DFT results

monoclinic ZnCdSSe (space group Pm, #6), (010) facet, 6.0-Å-thick slab by DFT-HSE06 => calculated band gap 3.07 eV [lab value: Cd0.5Zn0.5S0.5Se0.5 (wurtzite, P63mc): band gap 2.43 eV (film, 300 K, optical transmission)]
hexagonal ZrSe₂ (space group P6₃mc, #186), two-dimensional (2D) nanosheet, number of layers: 3 by r²SCAN+rVV10 => calculated band gap 0.71 eV [lab value: ZrSe2 (P-3m1): band gap 1.1 eV (film, doped, 1 layer, 300 K, ARPES)]
rhombohedral GaPdRu₂Sc₄ (space group R-3m, #166) by HSEsol => calculated band gap 0.00 eV
tetragonal GaPd₃Sr (space group P4/nmm, #129) by DFT-HSE06 => calculated band gap 0.00 eV
orthorhombic ZnTi₂O (space group Cmcm, #63), (110) facet, 8.7-Å-thick slab by HSE12s => calculated band gap 0.00 eV
D019 GaFe₃, (10-10) facet, 13.2-Å-thick slab by GAM => calculated band gap 0.00 eV
WRh2Co, (100) film, about 8 Å thick ({0001} on the underlying hexagonal axes) by DFT-HSE06 => calculated band gap 0.00 eV
tetragonal W₂V (space group I4/mmm, #139), (001) facet, 18.5-Å-thick slab by vdW-DF-cx => calculated band gap 0.00 eV
hexagonal ZnFrAs (space group P-6m2, #187), (11-20) facet, 4.2-Å-thick slab by DFT-HSE06 => calculated band gap 1.62 eV
rhombohedral CoCl₃ (space group R-3, #148), two-dimensional (2D) nanosheet, number of layers: 1 by r²SCAN+rVV10 => calculated band gap 1.81 eV
Mg3Y4Bi (space group R-3m) by HSE12s => calculated band gap 0.00 eV
monoclinic Ni₃CoV₂ (space group C2, #5) by DFT-r2SCAN => calculated band gap 0.00 eV